First-principles data

compound & symmetry & system & measured & theory & calculated band-gap energy [eV] \\
\hline
chalcopyrite copper aluminum diselenide & - & r²SCAN-relaxed geometry & band gap 2.61 eV (diffuse reflectance) & G0W0@HSE06 & 2.77 \\
Sr7Ca2 & P-31m & - & - & DFT (r2SCAN) & 0.00 \\
ordered AgInTe1.5S0.5 & C2 & - & - & GW (G0W0@r2SCAN) & 1.20 \\
BaLa2In2Se7 & Pbam & using the r2SCAN-rVV10 relaxed structure & - & HLE17 & 1.22 \\
Lu2Ru0.75Sn1.25O7 & Fd-3m & random alloy & - & hybrid DFT (HSE06) & 2.30 \\
Ra4YIr3O12 & R-3m & - & - & hybrid DFT (HSE06) & 1.03 \\
La3CuGeSe7 & P63 & - & band gap 2.0 eV (hexagonal, approximate value) & GW (G0W0@r2SCAN) & 2.38 \\
Ag3FeF7 & Cmmm & - & - & hybrid DFT (HSE06) & 0.22 \\
LiNi2TeO6 & R3 & - & - & r2SCAN+U & 0.79 \\
double perovskite La2MgZrO6 & - & - & - & GW (G0W0@r2SCAN) & 6.55 \\
ThNCl & P4/nmm & - & band gap 3.79 eV (UV-vis diffuse reflectance) & GW (G0W0@r2SCAN) & 3.89 \\
stannite Cu2CdSnSe4 & I-42m & on the HSE06 structure & band gap 0.89 eV (tetragonal) & G0W0@HSE06 & 0.93 \\
MgNi2SbO6 & R3 & - & - & hybrid DFT (HSE06) & 0.22 \\
Cs8Au3Cl4 & C2/m & - & - & hybrid DFT (HSE06) & 0.30 \\
AlVTe2O8 & P21/c & using the r2SCAN-rVV10 relaxed structure & band gap 2.9 eV (UV-vis diffuse reflectance) & evGW0 & 4.92 \\
Cs6Br5 & C2/m & - & - & hybrid DFT (HSE06) & 0.61 \\